Calculated properties

Zn2MgS2Se (P3m1, No. 156), +3% biaxial strain parallel to (0001)
functional: LAK
volume: 23.2 Å³/atom

fcc Al
functional: PBEsol
bulk modulus: 83 GPa
lab value: bulk modulus 75 GPa (pure, soft)

C (Fmmm, No. 69), shear strain of +1.5% between the [010] and [001] directions
functional: rVV10
calculated band gap: 0.00 eV
lab value: unstrained C (diamond, Fd-3m): band gap 5.5 eV

Sn2Ag3Pd3 (Pmm2, No. 25)
functional: PBE
density of states within about 0.2 eV of the Fermi level: 0.405 states/eV per atom

Ca2ZrTiO6 (P4mm)
functional: PBEsol
volume: 13.0 Å³/atom

MoWS2Se2 (Cm, No. 8), under uniaxial strain of +3.6% in the [001] direction, other dimensions fixed
functional: PBE
hole mass (harmonic mean over directions): 0.690 m_e

Zr3HfO8 (P1, No. 1), -4.5% biaxial strain parallel to (001)
functional: PBE
lattice constant a: 4.947 Å
lattice constant b: 4.995 Å
lattice constant c: 5.572 Å
density: 7.061 g/cm³
mean distance to the nearest neighbour: 2.030 Å
shortest distance from Zr to its first shell of neighbours: 1.995 Å

Ag3Pd (I4/mmm, No. 139), -1.5% [001] uniaxial strain
functional: r²SCAN
calculated band gap: 0.00 eV

TiMg2SiO6 (R3, No. 146)
functional: PBEsol
calculated smallest direct gap: 3.401 eV

MoNbS3Se, isolated sheet
functional: PBE
lattice constant a: 3.313 Å
lattice constant b: 5.738 Å
mean distance to the nearest neighbour: 2.451 Å
height between the outermost atoms: 3.268 Å
shortest distance from Nb to its first shell of neighbours: 2.459 Å
longest distance from Nb to its first shell of neighbours: 2.621 Å

Ta6HfSiC4 (P-6m2)
functional: MACE-MPA-0 (machine-learned potential)
lowest optical phonon at the zone centre (negative if imaginary): 33.75 cm⁻¹

SnPbCsI5 (Fmmm, No. 69), +1% [010] uniaxial strain
functional: PBE
lattice constant a: 12.94 Å
lattice constant b: 13.08 Å
lattice constant c: 16.95 Å
density: 5.065 g/cm³
mean distance to the nearest neighbour: 3.220 Å
shortest distance from Cs to its first shell of neighbours: 4.042 Å

Cd2SeS (P-4m2, No. 115), under uniaxial strain of +2% in the [100] direction, other dimensions fixed
functional: Stillinger-Weber (force field)
lowest optical phonon at the zone centre (negative if imaginary): 115.9 cm⁻¹

Zn3SeTe2 (P3m1, No. 156), -1% biaxial strain parallel to (0001)
functional: r²SCAN
mean electron mass: 0.13 m_e

monoclinic HfO2 (P21/c, No. 14), -1% biaxial strain parallel to (010)
functional: PBE
remark: doubtful
hole mass (harmonic mean over directions): 3.036 m_e

WVGe2Si2 (P4/mmm, No. 123), +2% biaxial strain parallel to (001)
functional: PBEsol
density of states within about 0.2 eV of the Fermi level: 0.355 states/eV per atom
energy relative to the unstrained cell: 12.88 meV/atom
mean in-plane stress, positive in tension: 7.616 GPa

In2BAlN4 (I-4)
functional: PBEsol+D3
mean electron mass: 0.22 m_e

Hf2CaBaO6 (Amm2, No. 38)
functional: rSCAN
volume: 14.0 Å³/atom

Si6Ge5Sn (P3m1, No. 156)
functional: PET-OMat-S (machine-learned potential)
energy of formation: 0.06 eV/atom

Cd2Zn2Se3Te (Pm)
functional: Stillinger-Weber (force field)
shear modulus (Hill average): 30.33 GPa
Young's modulus (Hill average): 77.92 GPa

Al4SbP3 (P-43m)
functional: PET-MAD-S 1.6 (machine-learned potential)
shear modulus (Hill average): 40.75 GPa
Young's modulus (Hill average): 102.0 GPa
elastic constant C11: 105.2 GPa
elastic constant C12: 50.13 GPa
elastic constant C44: 53.01 GPa
Poisson's ratio (Hill average): 0.252

NbTiO4 (I-4m2, No. 119), +3.6% biaxial strain parallel to (001)
functional: PBE
lattice constant a: 4.068 Å
lattice constant c: 9.338 Å
density: 4.400 g/cm³
mean distance to the nearest neighbour: 1.999 Å
shortest distance from O to its first shell of neighbours: 1.993 Å
longest distance from O to its first shell of neighbours: 2.063 Å

GaInN2 (P4/mmm, No. 123), under an applied pressure of 10 GPa
functional: PBEsol+D3(BJ)
volume: 10.5 Å³/atom

FeCo4 (C2/m), +3% uniaxial strain along [100]
functional: WC
calculated band gap: 0.00 eV